Formula & Space group & Case & Functional & Result & expt. \\
\hline
Nb3TaO8 & C222 & - & DFT-r2SCAN & longest distance from O to its first shell of neighbours 2.229 Å & - \\
AuPdIn & F-43m & - & RPBE & density of states within about 0.2 eV of the Fermi level 0.452 states/eV per atom; mean Fermi velocity 9.075 10⁵ m/s & - \\
Hf2ZrTiO8 & P-4m2, tetragonal & - & DFT-HSE06 & computed smallest direct gap 3.732 eV & - \\
Na2TiMoO6 & P4/mmm, tetragonal & - & MACE-MPA-0 (machine-learned potential) & volume 12 Å³ per atom & - \\
HfSnO4 & Cmmm, orthorhombic & under uniaxial strain of +2% in the [100] direction & rev-vdW-DF2 & computed smallest direct gap 2.043 eV & - \\
Ti2N2O & Cmc21 & - & DFT (LDA) & volume 16 Å³ per atom & - \\
AlB2-type ScB2 & - & at 6 gigapascals & DFT-PBE & volume 10 Å³ per atom & ScB2 (P6/mmm) at ambient pressure: volume = 10.08 Å³/atom (diffraction) \\
PbSiBi2 & R3m, rhombohedral & - & DFT (LDA) & density of states within about 0.2 eV of the Fermi level 0.570 states/eV per atom; mean Fermi velocity 7.610 10⁵ m/s & - \\